First-principles data

MgCuAgI₄ [I-4, No. 82] by PBEsol+D3(BJ) => V/N 31.5 Å³/atom
Ca2Mg5Y [I4/mmm] by DFT (PBEsol) => V/N 27.1 Å³/atom
MnRh₂Pd₆ [C2/m, No. 12] by MACE-MPA-0 (machine-learned potential) (remark: not the ground state) => V/N 15.0 Å³/atom
Lu₃ScNb₄Si₄ [I4mm, No. 107] by PET-MAD-S 1.6 (machine-learned potential) => V/N 19.3 Å³/atom
Sc₄SbP₂S [Cmmm, No. 65] by PET-MAD-S 1.6 (machine-learned potential) => V/N 20.1 Å³/atom
HfZrMoZn [P4mm, No. 99] by DFT (PBEsol) => V/N 17.9 Å³/atom
Rh₂NiAl₄ [R-3m, No. 166] by SevenNet-l3i5 (machine-learned potential) => V/N 14.5 Å³/atom
MoNi4 [I4/m] by MACE-MPA-0 (machine-learned potential) => V/N 11.8 Å³/atom; vs experiment: volume = 11.66 Å³/atom (diffraction)
LiAgHgBr₄ [I-4, No. 82] by r2SCAN+SOC => V/N 30.6 Å³/atom
BaSr₂InGaSn₂ [Imm2, No. 44] by DFT (PBEsol) => V/N 32.9 Å³/atom
KAlS₂ [C2/c, No. 15] by SevenNet-l3i5 (machine-learned potential) => V/N 28.0 Å³/atom
Mg₂Cd₃S₃Se₂ [R3m, No. 160] by PET-MAD-S 1.6+D3(BJ) (machine-learned potential) => V/N 25.2 Å³/atom
K₄Li₃AgTi₂S₈ [P1, No. 1] by DFT (PBEsol) => V/N 23.6 Å³/atom
YU₃Bi₄ [Pm-3m, No. 221] by DFT-LDA => V/N 29.5 Å³/atom
lithium aluminum diselenide [P-4m2, No. 115] by PET-MAD-S 1.6 (machine-learned potential) => V/N 22.9 Å³/atom
InAl₃As₃Bi [Cm, No. 8] by HSE06 hybrid DFT => V/N 26.3 Å³/atom
HfMoN [P4/nmm, No. 129] by HSE06 hybrid DFT => V/N 13.0 Å³/atom
Ac4Cu3AgO4SeS3 [Cm] by MACE-MPA-0 (machine-learned potential) => V/N 19.5 Å³/atom
Zr3TaW8 [P3m1] by DFT (PBEsol) => V/N 17.9 Å³/atom
ordered Hf₀.₂₅Zr₀.₇₅S₂ [Cm, No. 8] by rev-vdW-DF2 => V/N 22.6 Å³/atom
LaCu2F6 [C2/m] by r2SCAN meta-GGA => V/N 14.8 Å³/atom
Ba₃CaAu₂O₄Cl₂ [Pm, No. 6] by r2SCAN meta-GGA => V/N 24.1 Å³/atom
CaPtO₃ [P6₃22, No. 182] by HSE06 hybrid DFT => V/N 13.8 Å³/atom; vs experiment: CaPtO3 (Cmcm): volume = 11.40 Å³/atom (diffraction)
RbCaVI₅Cl [P1, No. 1] by PET-OMat-S (machine-learned potential) => V/N 43.5 Å³/atom
Ti₂PtAl₃ [P6₃/mmc, No. 194] by DFT (PBEsol) => V/N 15.4 Å³/atom
Y₂IrNi [P2₁/m, No. 11] by PET-OMat-S (machine-learned potential) => V/N 21.0 Å³/atom
Cd₃STe₂ [P3m1, No. 156] by HSE06 hybrid DFT => V/N 31.9 Å³/atom
PbSn4Se5 [C2/m] by r2SCAN meta-GGA => V/N 27.7 Å³/atom
VNi₂Si₃ [P-4m2, No. 115] by PET-OMat-S (machine-learned potential) => V/N 13.5 Å³/atom
LaAg₃In₂ [P6₃/mmc, No. 194] by r2SCAN meta-GGA => V/N 22.7 Å³/atom
Nb₃Cu₂Al₄ [C2/m, No. 12] by SevenNet-l3i5 (machine-learned potential) => V/N 15.6 Å³/atom
GdAgSi [P-62m] by r2SCAN meta-GGA => V/N 20.4 Å³/atom